DFT results

At the r2SCAN level, a two-dimensional structure of S₂Se₂TiW shows a DOS within ~0.2 eV of EF of 0.349 states/eV per atom.

According to r2SCAN, GeN₂OSi [Cc] (remark: doubtful: it includes the strain energy of another functional's geometry) has a formation energy from the elements of -1.28 eV atom⁻¹.

According to PBEsol, Pb2TeSeO6 [Pm] (on the lattice of Ba2TeSeO6) has an average nearest-neighbour interatomic distance of 1.932 angstrom and a Pb-site bond distance averaged over the first neighbor shell of 2.821 angstrom.

According to MACE-MPA-0 (machine-learned potential), Ba₃HfO₉Ti₂ [P4mm] has a lowest Γ-point phonon frequency excluding acoustic modes (imaginary reported as negative) of -268.6 cm-1.

According to r2SCAN, ordered Na₀.₂₅Cs₀.₇₅H [Pmmm] has a crystal density of 3.148 g/cm^3, an average nearest-neighbour interatomic distance of 2.896 angstrom, an a-axis lattice constant of 4.146 angstrom, a b lattice parameter of 6.173 angstrom, a c lattice constant of 8.774 angstrom and a mean Cs-site bond distance (CN = 6) of 3.118 angstrom.

At the GW (G₀W₀@PBE) level, ordered Ga₀.₇₅Al₀.₂₅N [P3m1] (+2% (0001) biaxial strain) shows a calculated minimum direct energy gap of 3.328 eV. In the lab, Ga0.75Al0.25N (alloy, P63mc) shows a band gap of 3.95 eV (film, 106 nm, 300 K, spectroscopic ellipsometry).

According to PET-OMat-S (machine-learned potential), Al₉Cu₂Ni₂Ti₂ [P3m1] has an elastic stiffness coefficient c44 of 58.69 GPa, a Hill-averaged Poisson ratio of 0.277, a polycrystalline P-wave velocity of 6.531 km s⁻¹, a shear sound speed (polycrystalline) of 3.626 km s⁻¹ and a Debye temperature from elastic constants of 480.6 K.

According to PBEsol, C₃GeO₈ [C2] has a total (electronic + ionic) dielectric constant of 7.4.

According to r2SCAN, tetragonal OSZr (-2.4% (110) biaxial strain) has an a-axis lattice constant of 3.591 angstrom, a c lattice constant of 6.223 angstrom, a crystal density of 5.768 g/cm^3, an average nearest-neighbour interatomic distance of 2.343 angstrom, a smallest first-neighbour distance of sulfur of 2.678 angstrom and a longest center-to-vertex distance in the S coordination polyhedron of 3.042 angstrom. Experiment gives unstrained OSZr (cubic, P213) a density of 4.87 g/cm³.

According to PBE, BiGeMg₁₀ [C2] (under an applied pressure of 4.5 GPa) has a DOS within ~0.4 eV of EF of 0.425 states/eV per atom.

At the LDA level, ordered Zr₀.₂₅Ti₀.₇₅Si₂ [Amm2] (+1.6% strain along [010], no Poisson relaxation) shows a calculated energy band gap of 0.00 eV.

According to PBEsol, nitratine (NNaO₃) [R-3c] (remark: doubtful) has a harmonic mean of the directional hole effective masses of 6.740 m_e.